Computed values

A free-standing 2D crystal of WMoS2Se2 (space group Pm) (number of layers: 2) was studied in DFT (r2SCAN), where its calculated Eg equals 0.94 eV. Experimentally, WMoS2Se2 (alloy, P63/mmc) has an optical gap of 1.74 eV (nanostructure, UV-Vis absorbance).

Within optB88-vdW, a sheet of HfSSe (space group P21/m) (1 layer) is found to have a reciprocal of the direction-averaged inverse hole effective mass of 0.211 m_0.